First-principles data

Formula	Symmetry	System	Functional	Atomic volume [Å3/atom]	expt.
TlGeSe3	Pbca	-	r²SCAN	31	-
BaCuFeF6	P212121	-	r2SCAN+U	15	-
Sc5Ge2	Pmc21	-	r²SCAN	22	-
CoMn2S3	R-3m	-	r2SCAN+rVV10	16	-
Co2Au2Se5	Pm	-	r2SCAN+rVV10	19	-
CaCuSnS2	P21/m	-	r²SCAN	21	-
Ge2SiS6	Fdd2	-	r2SCAN+rVV10	25	-
NiPd2O3	Pmna	-	r2SCAN+U	12	-
ZnGa2As2	P3m1	-	r2SCAN+rVV10	21	-
FeNbTe	F-43m	-	r²SCAN	18	-
Fe3ReO8	C2	-	r²SCAN	11	-
PtSnS2	Pc	-	r2SCAN+rVV10	21	-
NiAuSn2Bi4	P3m1	no spin	r2SCAN+rVV10	27	-
SrY2BiSe6	P-1	-	r²SCAN	31	-
FeHgSn2	P-3m1	-	r²SCAN	23	-
HgMnTe	P4/nmm	-	HSE06	35	-
HfFeCu2	P1	-	r²SCAN	14	-
Hg2OS	R3m	-	r2SCAN+rVV10	26	-
MoNi2Si2	Ibam	-	r²SCAN	12	-
Ni2Sb2Se5	Cmc21	-	r2SCAN+rVV10	22	-
CrV2O7	I-4m2	-	r²SCAN	11	-
ScCoPdIn	F-43m	-	r²SCAN	17	-
ScSbN	P4/nmm	-	r2SCAN+rVV10	19	-
Sr2ScO3	Immm	-	r2SCANh	16	-
BaCuFeO3	Ima2	-	r2SCAN+U	18	-
Sn3Se5	R-3m	-	r2SCAN+rVV10	26	-
CaHgSn	Pnma	-	r2SCAN+rVV10	26	-
AgZn3ScSe5	P3m1	-	r2SCAN+rVV10	22	-
CuPd2F6	Pbca	-	r²SCAN	13	-
FeAlCr2O6	R3	-	r2SCAN+U	10	-
CdI2-type SiS2	-	-	r2SCAN+rVV10	18	SiS2 (I-42d): volume 21.34 Å³/atom (diffraction)
Ba2MoN2	R-3	-	r²SCAN	30	-